Computed values

Within HSE06, RhVO<sub>4</sub> in Cmcm is found to have a theoretical smallest direct gap of 2.36 eV.

Within r2SCAN, the (001) Ba<sub>2</sub>LaRuNb<sub>4</sub>O<sub>15</sub> surface in P4/mbm is found to have a surface energy σ of 1.08 J m⁻².

Within r²SCAN+U, CuO in P4/mbm is found to have a highest magnetic moment on any atom of 0.66 μ_B, a saturation magnetization of 0.29 T and a magnetic energy difference ΔE = E<sub>other</sub> − E<sub>FM</sub> (lowest-energy other order) of -67 meV per magnetic atom. In the lab, CuO (monoclinic tenorite, AF1 collinear AFM phase, C2/c) shows an ordered moment of 0.68 μB (for Cu, neutron diffraction).

BaY2Mo4O16 in C2/c was studied in r²SCAN+rVV10, where its incompressibility equals 65 GPa.